{"formula": "Mo", "sg": "Im-3m", "xc": "r2SCAN", "electronic DOS in a window of about ±0.2 eV centered on the Fermi energy [states/eV per atom]": 0.568, "average band velocity magnitude at EF [10⁵ m/s]": 8.331, "isotropically averaged Drude plasma energy [eV]": 8.673, "direction-averaged resistivity scaling figure of merit (ρ0λ) [10⁻¹⁶ Ω m²]": 6.240, "observed": "plasma energy 7.5 eV; Mo (Im-3m): product of resistivity and mean free path 7.7 10⁻¹⁶ Ω m² (film, 295 K, by Fuchs' model, Fuchs-Sondheimer fit of resistivity against thickness)"}
{"formula": "Mo2ZrCN2", "sg": "P3m1", "xc": "WC", "electronic DOS in a window of about ±0.2 eV centered on the Fermi energy [states/eV per atom]": 0.509}
{"formula": "C1 Nb2", "sg": "No. 164", "xc": "r2SCAN", "electronic DOS in a window of about ±0.2 eV centered on the Fermi energy [states/eV per atom]": 0.332, "average band velocity magnitude at EF [10⁵ m/s]": 3.367, "isotropically averaged Drude plasma energy [eV]": 3.106, "ωp (basal plane) [eV]": 3.011, "intraband plasma energy for polarisation parallel to the c axis [eV]": 3.289, "direction-averaged resistivity scaling figure of merit (ρ0λ) [10⁻¹⁶ Ω m²]": 25.45}
{"formula": "B11 TiAg", "sg": "P4/nmm", "xc": "WC", "electronic DOS in a window of about ±0.2 eV centered on the Fermi energy [states/eV per atom]": 0.465, "average band velocity magnitude at EF [10⁵ m/s]": 3.932}
{"formula": "Cu1 Rh1", "sg": "No. 164", "xc": "WC+SOC", "electronic DOS in a window of about ±0.2 eV centered on the Fermi energy [states/eV per atom]": 1.084, "average band velocity magnitude at EF [10⁵ m/s]": 3.353}
{"formula": "fcc Cu", "case": "under 1.5 GPa pressure", "xc": "r2SCAN", "electronic DOS in a window of about ±0.2 eV centered on the Fermi energy [states/eV per atom]": 0.285, "average band velocity magnitude at EF [10⁵ m/s]": 11.42, "isotropically averaged Drude plasma energy [eV]": 9.287, "direction-averaged resistivity scaling figure of merit (ρ0λ) [10⁻¹⁶ Ω m²]": 6.546, "observed": "Cu (Fm-3m) at ambient pressure: plasma energy 8.88 eV (Drude fit to measured dielectric function)"}
{"formula": "CsCl-type LiAg", "sg": "No. 221", "case": "(110) plane strained biaxially by -1%", "xc": "r2SCAN", "electronic DOS in a window of about ±0.2 eV centered on the Fermi energy [states/eV per atom]": 0.275, "average band velocity magnitude at EF [10⁵ m/s]": 10.79, "isotropically averaged Drude plasma energy [eV]": 7.761, "direction-averaged resistivity scaling figure of merit (ρ0λ) [10⁻¹⁶ Ω m²]": 9.765, "total energy per atom referenced to zero strain [meV per atom]": 0.594, "mean biaxial stress (tension positive) [GPa]": -0.730}
{"formula": "B2 C2 Sc1", "sg": "No. 127", "xc": "r2SCAN", "electronic DOS in a window of about ±0.2 eV centered on the Fermi energy [states/eV per atom]": 0.179}